First-principles data

A neutral Si vacancy (site 2 of 2) in TiNiSi2 (space group P4/mmm) (32-atom cell, from the pure elements) was studied in DFT (PBEsol), where its defect formation energy equals -0.3 eV. Neutral interstitial hydrogen in ordered Hf0.75Ti0.25N (space group Pm-3m) (32-atom supercell) was studied in DFT (PBE), where its density of states within about 0.4 eV of the Fermi level equals 0.363 states/eV per atom. Within MS2, a two-dimensional crystal of NiClI (space group R3m) (layer number N = 1) (remark: doubtful) is found to have an electron affinity of 4.1 eV. B substituting for C (next to 6 Ta) in Ta3TiC4 (space group Pm-3m) (1 in 16) was studied in SevenNet-l3i5 (machine-learned potential), where its substitution energy equals 0.3 eV. Within DFT (PBEsol), Al5P3Sb2 (space group I-4m2) is found to have an elastic constant C13 of 53.79 GPa, an elastic constant C33 of 102.0 GPa, an elastic constant C44 of 46.28 GPa, a Poisson's ratio (Hill average) of 0.278, a Vickers hardness (empirical estimate) of 5.578 GPa and a longitudinal speed of sound in a polycrystal of 6.030 km/s. AlGa2InO6 (space group Cm) was studied in DFT (PBE) (remark: doubtful: the cell and its end members may not have kept one structure), where its energy of mixing from Ga3AlO6 and In3AlO6 in the Cm structure equals -12.67 meV/atom. Within revTPSS, an AlInCTe(11-20) slab (space group R3m) (7.7 Å thick film) is found to have an electron affinity of 3.8 eV. Within DFT (PBE), an AlZnSrSi2(11-20) slab (space group P3m1) (8.3 Å thick film) is found to have a density of states within about 0.2 eV of the Fermi level of 0.564 states/eV per atom. Within DFT (PBE), an ordered Sn0.5Ge0.5(110) slab (space group F-43m) (hydrogen-terminated film, 8.8 Å thick) is found to have a surface energy relative to the bulk and H2 molecules of 0.422 J/m². Within MACE-MPA-0+D3(BJ) (machine-learned potential), ordered Mg0.25Cd0.75O (space group P-43m) is found to have an energy of mixing from CdO and MgO in the F-43m structure of -1.476 meV/atom. Within DFT (PBE), a B19 IrMo(110) slab (5.9 Å thick film) is found to have a density of states within about 0.2 eV of the Fermi level of 1.048 states/eV per atom. Within PBE+D3(BJ), a neutral vacancy on the sulfur sublattice (site 3 of 5) in Sn4ZrS10 (space group P-3m1) (45-atom cell, chemical potentials of the pure elements) is found to have a defect formation energy of 1.7 eV. a potassium iodide(001) slab (space group Fm-3m) (7.0 Å thick film) was studied in SCAN, where its electron affinity equals 1.3 eV. As measured, KI (Fm-3m) has an electron affinity of 1.1 eV. lithium aluminum disulfide (space group I-42d) was studied in DFT (PBE), where its elastic constant C33 equals 63.29 GPa, its elastic constant C44 equals 34.63 GPa, its highest zone-centre vibration of the computed cell equals 427.1 cm⁻¹, its Poisson's ratio (Hill average) equals 0.292, its longitudinal speed of sound in a polycrystal equals 6.175 km/s and its transverse speed of sound in a polycrystal equals 3.345 km/s. The (010) surface of IrSbS (space group Pmn21) (9.8 Å film) was studied in DFT-LDA, where its mean distance to the nearest neighbour equals 2.389 Å, its distance between the film's outermost nuclei equals 9.281 Å and its shortest distance between two atoms equals 2.243 Å. A neutral vacancy on the antimony sublattice (site 3 of 3) in a sheet of BiSb3Se4Te2 (20-atom supercell) was studied in DFT-LDA (remark: doubtful), where its net spin moment of the cell equals 0.000 μB and its largest spin moment on one atom equals 0.000 μB. The (11-20) surface of KYS2 (space group R-3m) (6.1 Å film) was studied in DFT (PBE), where its calculated smallest direct gap equals 1.814 eV. Within HSE06@PBE, diantimony triselenide (space group Pnma) is found to have a calculated band gap of 1.2 eV. When it is measured, the band gap is 1.2 eV (300 K). Within MACE-MPA-0 (machine-learned potential), a neutral Sb-on-As antisite in Al4AsSb3 (space group Cm) (32-atom cell, from the pure elements) is found to have a defect formation energy of 0.5 eV. Within vdW-DF-cx, the (100) surface of Sr4BiSb (space group I4mm) (5.0 Å film) is found to have an electron affinity of 0.5 eV. SnGe2SiO8 (space group Imm2) was studied in r2SCAN meta-GGA, where its lattice constant a equals 6.238 Å, its lattice constant b equals 6.356 Å and its lattice constant c equals 5.834 Å. A silver atom occupying a gold lattice site in AuPd (space group R-3m) (+0.8% (0001) biaxial strain ({111} of the parent cubic lattice), 6.25% Ag-doped) was studied in vdW-DF-C09 (remark: doubtful), where its density of states within about 0.4 eV of the Fermi level equals 0.615 states/eV per atom. Within r2SCAN meta-GGA, sodium hydride (space group Fm-3m) is found to have a lattice constant a of 4.795 Å, a density of 1.446 g/cm³, a mean distance to the nearest neighbour of 2.397 Å and a mean distance from Na to its 6 nearest neighbours of 2.397 Å. When it is measured, a = 4.88 Å (rock salt, X-ray diffraction) and the density is 1.39 g/cm³ (cubic). A zinc atom occupying a boron lattice site in gamma-lithium metaborate (25% Zn substitution) was studied in DFT-LDA, where its calculated widest gap near the Fermi level equals 5.217 eV and its calculated gap between filled and empty levels equals 0.000 eV. Experimentally, undoped LiBO2 (P21/c) has an optical gap of 7.56 eV (vacuum-UV transmission cutoff).